compound  symmetry  system  theory  remark  result  experiment
Mg2CdO3  Immm  (010) surface, 8.9 Å film  HSE06@PBE  -  ionization potential (IP) 6.15 eV  -
MgZnIn4S8  F-43m  -  DFT (PBE)  -  static k value 13.8  -
Bi₂Sb₂STe₃Se₂  Pm  -  PBE+D3(BJ)  -  mean nearest-neighbour (NN) distance of tellurium for a coordination number of 3 3.058 angstrom; mean nearest-neighbour (NN) distance of selenium for a coordination number of 3 2.956 angstrom  -
CdAg₂Li  Fm3̄m  (110) surface plane, slab thickness = 4.6 Å  PBEsol+D3(BJ)  doubtful  density of states within about 0.2 eV of the Fermi energy 0.367 states/eV per atom  -
Al₂GaIn₃N₆  P3m1  -  HSE06@PBE  -  computed maximum bandgap in the neighbourhood of the Fermi energy 1.512 eV; computed HOMO-LUMO gap 1.512 eV  -
CuNaO₂  C2/m  (010) surface plane, slab thickness = 4.2 Å  WC  doubtful: it includes the strain energy of another functional's geometry  specific surface energy 2.12 J/m2  -
ErCsSe₄  P4/nbm  -  DFT (PBEsol)  not the ground state  formation energy -1.15 eV atom⁻¹  -
rhombohedral CrCl₃  R3̄  -  r²SCAN+rVV10  -  harmonic average of the effective mass of holes over crystal directions 2.734 m₀; largest local spin magnetic moment μ_spin 2.953 Bohr magnetons  ordered moment = 2.86 μB (single crystal, for Cr, 5.5 K, single-crystal neutron diffraction)
Al₃InN₃P  Cm  neutral N self-interstitial, 24-atom supercell  PBE+D3  doubtful  density of states within about 0.4 eV of the Fermi energy 0.061 states/eV per atom  -
HfZrN2O  Cm  -  DFT (PBEsol)  -  average volume per atom 11.8 Å³ per atom  -
WGeSi  C2/m  -  revPBE  -  density of states within about 0.4 eV of the Fermi energy 0.186 states/eV per atom  -
SnSiO4  Cmmm  -  HSE06 hybrid DFT  -  computed maximum bandgap in the neighbourhood of the Fermi energy 4.107 eV; computed HOMO-LUMO gap 4.107 eV  -
Pd₆AlBBi  P6̄  neutral B self-interstitial, 27-atom supercell  SCAN  -  density of states within about 0.4 eV of the Fermi energy 0.269 states/eV per atom  -
TiZr₂HfS₈  -  2D form  DFT (PBEsol)  -  ionization potential (IP) 6.18 eV  -
AlIn₂N₃  P3m1  neutral Al vacancy, 24-atom supercell  DFT (PBEsol)  -  net spin magnetisation per cell 2.993 Bohr magnetons; largest local spin magnetic moment μ_spin 0.457 Bohr magnetons  -
Pb₄S₃Se  R3̄m  (112̄0) surface plane, slab thickness = 4.2 Å  DFT (PBE)  -  electron affinity χ 3.12 eV  -
Ge₂S₃Se  -  Te replacing S (site 2 of 3) in a sheet, site fraction 1/18  DFT (PBE)  doubtful  ionization potential (IP) 5.95 eV  -
ZnSn₅O₆  Pm  2D form, 2 ML  r²SCAN+D3(BJ)  -  electron effective mass 0.63 m₀  -
Al₂Ga₂InYN₆  P1  -  DFT (PBEsol)  -  average volume per atom 12.5 Å³ per atom  -
AgCl  -  film with its surfaces parallel to the (001) planes, approximately 11 Å thick, with Na on the outermost Ag sites  DFT (PBEsol)  -  ionization potential (IP) 4.61 eV  -
Al₂FeB₆  R3̄m  -  SevenNet-0 (machine-learned potential)  -  bulk modulus K 221 GPa  -
CsCl-type LaZn  Pm-3m  -  SCAN  -  density of states within about 0.4 eV of the Fermi energy 0.925 states/eV per atom  -
Ti₂O  -  film with its surfaces parallel to the (101̄1) planes, film thickness ~11 Å  DFT (PBE)  -  vacuum work function 3.47 eV  -
Si3H  -  sheet, with F for the outermost H  HSE06 hybrid DFT  -  computed E_g^dir 2.175 eV  -
SiGe₅N₈  R3̄m  -  PET-OMat-S+D3(BJ) (machine-learned potential)  -  bulk modulus K 227 GPa  -
rocksalt BiSc  Fm3̄m  (001) surface plane, slab thickness = 12.0 Å  DFT (PBE)  -  vacuum work function 4.16 eV  -
α-PbO2-type SnO2  Pbcn  (100) surface, 4.8 Å film  PBE+rVV10L  -  ionization potential (IP) 7.86 eV  SnO2 (P42/mnm): ionisation energy = 8.6 eV
rock-salt CaTe  Fm-3m  (001) surface, 15.7 Å film  DFT (PBEsol)  -  specific surface energy 0.35 J/m2  -
Zn₂STe  R3m  -  HSE06@PBE  -  computed bandgap 1.14 eV  ZnS0.5Te0.5 (alloy): band gap = 2.36 eV
AlScAs₂  R3̄m  -  DFT (PBEsol)  -  density of states within about 0.4 eV of the Fermi energy 0.230 states/eV per atom  -
Ti₂PbCaO₆  Pmm2  -  DFT (PBEsol)  -  length of lattice vector a 3.764 angstrom; lattice constant b 7.598 angstrom; mass per unit volume 5.807 g/cc; average nearest-neighbour interatomic distance 1.965 angstrom; mean nearest-neighbour (NN) distance of titanium for a coordination number of 5 1.909 angstrom  -
SnGe4Se2Te3  Cm  (010) surface, 8.2 Å film  HSE06@PBE  doubtful  computed E_g^dir 1.136 eV  -